thallium selenide Tl$_{2}$Se$_{3}$ (C2/c, No. 15) by HSE06 hybrid DFT => calculated lowest direct band-gap energy E$_{dir}$ 1.384 eV
intermetallic TiTa$_{5}$W$_{6}$(001) surface (Immm, No. 71), 20.3 Å slab by HISS => calculated bandgap 0.00 eV
lanthanum gold germanide LaAuGe (P$\bar{6}$m2, No. 187) by PET-MAD-S 1.6 (machine-learned potential) => V/N 23.8 Å^3/atom [lab value: LaAuGe (P63mc): volume 23.45 Å³/atom (diffraction)]
intermetallic TiMo$_{6}$(100) surface (Fmmm, No. 69), 7.8 Å slab by N12 => electron work function 3.57 eV
intermetallic Nb$_{2}$Co$_{2}$In(101) surface (P4/mbm, No. 127), 4.2 Å slab by HISS => electron work function 3.58 eV
ordered Ga$_{0.5}$Al$_{0.5}$Sb (C222, No. 21) by DD-RSH-CAM => calculated widest band gap in the vicinity of the Fermi level 1.223 eV, calculated ε(lowest unoccupied) − ε(highest occupied) 1.223 eV
In$_{4}$Ga$_{2}$Se$_{5}$S (P3m1, No. 156), neutral S$_\text{Se}$ (site 2 of 5), 36-atom cell, μ$_{i}$ = μ$_{i}$(pure element) by r²SCAN+D3(BJ) => formation enthalpy -0.25 eV
barium lead hafnium oxide BaPbHf$_{2}$O$_{6}$ (Imm2, No. 44) by GGA-PBEsol => directionally averaged hole effective mass (harmonic mean) 1.108 m_0